DFT results

Fe on the Al site (site 2 of 2) in Li9Al4 (space group P-1) (1 in every 8 substituted) was studied in PBEsol (remark: doubtful: it includes the strain energy of another functional's geometry), where its ΔE_sub equals 2.07 eV.
The (1 0 0) surface of LaSbOSe2 (space group P4/nmm) (4.1 Å slab) was studied in PBE, where its calculated minimum direct band gap equals 1.120 eV. Measurements on bulk LaSbOSe2 (P4/nmm) find a band gap of 1.0 eV (powder, diffuse reflectance).
Ga4SbAs3 (space group P-43m) was studied in r²SCAN, where its calculated density equals 5.360 g/cm^3, its mean distance to the closest neighbouring atom equals 2.493 Å, its cell parameter a equals 5.787 Å and its avg. distance from Ga to its 4 NNs equals 2.507 Å.
Within PET-OMat-S (machine-learned potential), I on the Se site (site 2 of 4) in NbW3Se8 (space group P-6m2) (1 in every 24 substituted) (remark: doubtful: it includes the strain energy of another functional's geometry) is found to have a ΔE_sub of 1.53 eV.
Within PBE, B20 cobalt monogermanide (space group P213) is found to have a cell parameter a of 4.638 Å. In experiments on it, a = 4.631 Å (cubic B20 (FeSi type), powder, earlier published value).
Within PBEsol, the (100) surface of α-CsHF2 (space group I4/mcm) (15.3 Å film) is found to have an electron affinity of 1.09 eV.
Within PBEsol, the (110) surface of VTaC2 (space group P4/mmm) (6.5 Å film) is found to have a N(E) within ~0.2 eV of EF of 0.654 states/eV per atom.
Within PBEsol, the (11-20) surface of ScZnInO4 (space group R3m) (3.4 Å slab) is found to have an electron affinity of 3.65 eV.